formula & space group & case & theory & remark & result & experiment \\
\hline
W2Mo2SSe7 & P3m1 & +0.5% biaxial strain in the (0001) plane & DFT-LDA & - & reciprocal of the direction-averaged inverse hole effective mass 1.148 m₀ & - \\
Mg₂Cd₃Se₅ & No. 119 & - & r2SCAN meta-GGA & - & compression modulus 51 GPa & - \\
orthorhombic tin selenide & No. 62 & - & GW (G0W0 from PBEsol) & - & calculated minimum vertical band gap 0.929 eV & smallest direct gap = 1.07 eV (orthorhombic (GeS-type, Pnma), single crystal, 20 K, photoreflectance) \\
Pt₂ZnPb₂ & No. 164 & - & DFT (PBEsol) & - & ρ_calc 13.51 g cm⁻³; mean NN distance 2.700 angstrom; unit-cell edge length a 4.303 angstrom; c lattice constant 6.669 angstrom; mean distance between the lead site and the 11 closest atoms 3.209 angstrom & - \\
AgCa₂AlTe₄ & No. 121 & - & DFT (PBEsol) & - & stiffness matrix element C11 36.56 GPa; stiffness matrix element C12 32.73 GPa; stiffness matrix element C13 32.32 GPa; stiffness matrix element C33 51.45 GPa; stiffness matrix element C44 -4.58 GPa & - \\
SnGe & No. 186 & - & GFN1-xTB (tight binding) & - & atomic volume 28 Å3/atom & - \\
CsAuS & No. 63 & - & r²SCANh & - & calculated energy gap 2.8 eV & - \\
Ca2CdO3 & P-3m1 & on the lattice of Ca2MgO3 & HSE06 hybrid DFT & - & electron effective mass 0.42 m₀ & - \\
Cu₄IrNiAl₆ & No. 99 & - & r2SCAN meta-GGA & - & ρ_calc 7.213 g cm⁻³; mean NN distance 2.540 angstrom; unit-cell edge length a 2.946 angstrom; c lattice constant 17.69 angstrom; mean first-shell distance at the Cu site 2.664 angstrom & - \\
Al₆TeSe₂S₃ & No. 156 & - & r²SCAN+D4 & - & atomic volume 24 Å3/atom & - \\
monoclinic arsenic telluride & - & +3% shear strain between [001] and [010] & rev-vdW-DF2 & - & strain energy Es 3.196 meV atom⁻¹; stress in shear 1.186 GPa & - \\
ScAgO2 & P3m1 & - & r2SCAN meta-GGA & doubtful & reciprocal of the direction-averaged inverse hole effective mass 3.614 m₀ & - \\
BaCaZr₂O₆ & No. 38 & - & DFT (PBEsol) & - & ρ_calc 5.285 g cm⁻³; mean NN distance 2.144 angstrom; unit-cell edge length a 8.256 angstrom; lattice parameter b 5.833 angstrom; c lattice constant 5.948 angstrom; mean first-shell distance at the Ca site 2.286 angstrom & - \\
CsIrF6 & R-3m & - & r2SCAN meta-GGA & - & ΔEf -2.1 eV/atom & - \\
NaScAs₂O₇ & No. 5 & +2% biaxial strain in the (001) plane & PET-OMAD-S (machine-learned potential) & - & strain energy Es 4.012 meV atom⁻¹; half-trace of the in-plane stress tensor (compression negative) 2.343 GPa & - \\
Hf₄MnFe₃ & No. 123 & at 8 GPa & r²SCAN+SOC & - & total magnetic moment per atom 0.0 Bohr magnetons per atom & - \\